Calculated properties

MgAgCl3 [R-3] by r2SCAN+D3(BJ)-ATM → volume per atom 22.0 Å³/atom
ZnSnSb2 [I-42d] by optPBE-vdW → lowest zone-centre optic mode frequency (negative when imaginary) 39.87 cm-1
PdSn [P63/mmc], in the AuSn lattice by LDA → lowest zone-centre optic mode frequency (negative when imaginary) 67.97 cm-1
cesium hexafluoroaurate [R-3], (10-10) plane strained biaxially by -2% by r²SCAN → lattice parameter c 7.812 angstrom, mass per unit volume 5.326 g cm⁻³, average distance from each atom to its closest neighbor 2.054 angstrom, minimum first-shell distance around F 1.910 angstrom, longest F–X distance (X = first-shell neighbor) 1.911 angstrom, lattice strain perpendicular to the (10-10) planes 1.180 %; vs observed: unstrained CsAuF6 (R-3): c = 8 Å (powder XRD)
Pt2CuGa [P4/mmm], in the Pt2CuAl lattice by HSE06 → calculated E_gap 0.00 eV
In5GaS8 [I-4], external pressure of 8 GPa by HSE06 → calculated E_gap 0.00 eV
Nb5TiCN5 [P3m1] by r²SCAN → volume per atom 10.8 Å³/atom
InScAl6N8 [P3m1] by PET-MAD-S 1.6 (machine-learned potential) → B0 176 GPa
Cu2CdPbS2Se2 [Fmm2] by PBEsol → B0 63 GPa
GeSiO4 [Cmmm], external pressure of 3 GPa by WC → calculated E_gap 3.29 eV
chalcopyrite silver aluminum sulfide [I-42d], external pressure of 1 GPa by PBEsol → volume per atom 20.4 Å³/atom; vs observed: AgAlS2 (I-42d) at ambient pressure: volume 20.80 Å³/atom (diffraction)
ScTiAu4Al2 [P4/mmm] by r2SCAN+rVV10 → electronic density of states near the Fermi level (within about 0.2 eV) 0.313 states/eV per atom